DFT results

## Cd3ZnS4 in No. 166
hybrid DFT (HSE06) results
computed smallest valence-to-conduction band gap at the same k-point: 1.150 eV

## HgZn4S2Te3 in No. 160
PET-OMAD-S (machine-learned potential) results
G_VRH: 21.25 GPa
E_VRH: 56.14 GPa
elastic constant C11: 80.67 GPa
elastic constant C12: 34.49 GPa
elastic constant C13: 34.34 GPa
elastic constant C33: 105.3 GPa

## Ca5CrNi2O8 in No. 123
hybrid DFT (HSE06) results
net spin moment: 0.40 μ_B/atom

## ScMnGe in No. 139
r2SCAN+rVV10 results
net spin moment: 1.31 μ_B/atom

## Zr2CoZn in No. 123
r2SCAN+rVV10 results
remark: not the ground state; doubtful
volume: 16.9 A^3/atom

## Co8Pt in No. 139, lattice parameters set to Co8Ni values
DFT-PBEsol results
K_0: 309 GPa

## Pt2Si3 in P63/mmc, +0.5% uniaxial strain along [11-20]
DFT (r2SCAN) results
c: 12.01 angstrom
mass density: 9.893 g/cm^3
nearest-neighbor distance averaged over all atoms: 2.463 angstrom
shortest Si–neighbor distance in the first coordination shell: 2.420 angstrom
longest Si–neighbour distance in the first coordination sphere: 2.743 angstrom
mean transverse normal strain: -0.194 %
measured: Pt2Si3 (P63/mmc): a = 3.841, c = 11.924 Å (film, X-ray diffraction)

## ZnSe (zinc(II) selenide) in No. 194
DFT-PBEsol results
volume: 18.5 A^3/atom
measured: ZnSe (F-43m): volume 22.55 Å³/atom (diffraction)

## Ti3PbO in Pm-3m
TM results
E_form: -1.08 eV per atom

## Ga4AlB3P8 in No. 25
PET-OMat-S (machine-learned potential) results
E_form: -0.24 eV per atom

## Cs4AuI2Cl in No. 2, lattice parameters set to Rb4AuI2Cl values
DFT-PBEsol results
remark: doubtful
direction-averaged hole mass m_h (harmonic mean): 1.378 m_0

## GeBi2Se2Te2 in No. 166
DFT (LDA) results
remark: doubtful: the average over energy may be far from the value at the Fermi level itself, and can even change the other way
electronic density of states near the Fermi level (within about 0.2 eV): 0.375 states/eV per atom